monoclinic ordered Cd₀.₈Hg₀.₂S₀.₄Se₀.₆ (space group Cm)
functional: AK13
reciprocal of the direction-averaged inverse hole effective mass: 0.414 mₑ

orthorhombic Bi2 Se2 Te1 (space group Immm)
functional: HSE
calculated band gap: 0.85 eV
observed: Bi2 Se2 Te1 (alloy, R-3m): band gap 0.25 eV (ARPES at 10-80 K)

tetragonal intermetallic Rh₅CuAl₄(110) slab (space group P4/mmm), thickness t = 6.3 Å
functional: r²SCAN
average DOS within approximately ±0.2 eV of the Fermi level: 0.632 states/eV per atom

orthorhombic HgZn₂O₃ (mercury zinc oxide) (space group Fdd2), Ga_{Zn} (site 1 of 3), sublattice concentration 1/8
functional: SevenNet-0 (machine-learned potential)
substitutional energy: -1.09 eV

intermetallic MnNi₃Ga, (110) thin film, ~8 Å thick, indexed on the ordered crystal's axes
functional: HSE
magnetic moment per atom: 1.16 μB/atom

trigonal LiYCu₂P₂ (lithium yttrium copper phosphide) (space group P3̄m1), (101̄0)-oriented surface, thickness t = 13.6 Å
functional: BEEF-vdW
remark: doubtful: it includes the strain energy of another functional's geometry
γ_surf: 1.44 J m-2

MgSnSi2O6 (space group C2/c), (001) surface, 5.1 Å film
functional: GGA-PBEsol
ionization potential: 6.79 eV

Mo7Ag (space group C2/m), Zn substituting for Ag, 1 in 4
functional: GGA-PBEsol
substitutional energy: -1.19 eV